Computed values

* LiMgAs (F-43m): PET-OMAD-S (machine-learned potential) cell volume per atom 19 A^3/atom
* monoclinic Al4SrO7 (No. 15), +1% biaxial strain in the (001) plane: r²SCAN cell volume per atom 13 A^3/atom; vs expt.: unstrained Al4SrO7 (C2/c): volume = 13.03 Å³/atom (diffraction)